Calculated properties

monoclinic KTaS4 in C2/c, no. 15 by r2SCAN meta-GGA -> r2SCAN gap without the coupling 1.14 eV
vacancy-ordered double perovskite Rb2HfCl6 in Fm-3m by r2SCAN meta-GGA -> r2SCAN gap without the coupling 4.50 eV
tetragonal SrSn3Te4 in P4/mmm, no. 123 by r2SCAN meta-GGA -> r2SCAN gap without the coupling 0.39 eV
orthorhombic tin monoxide in Cmce, no. 64 by r2SCAN meta-GGA -> r2SCAN gap without the coupling 1.67 eV; vs measured: SnO (P4/nmm): band gap = 0.7 eV (indirect, approximate)
tetragonal ScSbO4 in I4_1md, no. 109 by r2SCAN meta-GGA -> r2SCAN gap without the coupling 2.00 eV
Na2NbOF5 in Cm by r2SCAN meta-GGA -> r2SCAN gap without the coupling 5.00 eV
orthorhombic BaSc2Se4 in Pnma, no. 62 by r2SCAN meta-GGA -> r2SCAN gap without the coupling 1.28 eV
monoclinic ordered Rb0.25K0.25Na0.5Br in P2/m, no. 10 by r2SCAN meta-GGA -> r2SCAN gap without the coupling 4.92 eV
AgCuZnSiTe4 in I-4 by r2SCAN meta-GGA -> r2SCAN gap without the coupling 0.48 eV
monoclinic K2H2Po in C2/c, no. 15 by r2SCAN meta-GGA -> r2SCAN gap without the coupling 3.39 eV
orthorhombic C7H9Br4NTi in Aea2, no. 41 by r2SCAN meta-GGA -> r2SCAN gap without the coupling 2.44 eV
cubic Sr4Al6O12Te in I-43m, no. 217 by r2SCAN meta-GGA -> r2SCAN gap without the coupling 3.28 eV
KBiSe2 in R-3m by r2SCAN meta-GGA -> r2SCAN gap without the coupling 1.50 eV; vs measured: band gap = 1.09 eV (powder, diffuse reflectance)
monoclinic Bi2SeSI2 in Pm, no. 6 by r2SCAN meta-GGA -> r2SCAN gap without the coupling 1.70 eV
cubic lithium tetrafluoroantimonate in P2_13, no. 198 by r2SCAN meta-GGA -> r2SCAN gap without the coupling 5.80 eV
triclinic C24H34O14 in P-1, no. 2 by r2SCAN meta-GGA -> r2SCAN gap without the coupling 4.16 eV
monoclinic Rb2KInBr4 in P2/m, no. 10 by r2SCAN meta-GGA -> r2SCAN gap without the coupling 3.38 eV
triclinic ordered SBr0.5Cl0.5 in P1, no. 1 by r2SCAN meta-GGA -> r2SCAN gap without the coupling 2.16 eV
orthorhombic Cs2NaCaCl5 in Cmc2_1, no. 36 by r2SCAN meta-GGA -> r2SCAN gap without the coupling 5.56 eV
trigonal Sr3ZrTi2O9 in P-3m1, no. 164 by r2SCAN meta-GGA -> r2SCAN gap without the coupling 2.65 eV
cubic RhPTe in P2_13, no. 198 by r2SCAN meta-GGA -> r2SCAN gap without the coupling 0.89 eV
BaBiO2Cl in Cmcm by r2SCAN meta-GGA -> r2SCAN gap without the coupling 3.70 eV; vs measured: band gap = 3.71 eV (powder, UV-vis diffuse reflectance)
monoclinic ZnBeSe2 in Cm, no. 8 by r2SCAN meta-GGA -> r2SCAN gap without the coupling 3.01 eV
Rb2Zn3SiP4 in C222 by r2SCAN meta-GGA -> r2SCAN gap without the coupling 0.88 eV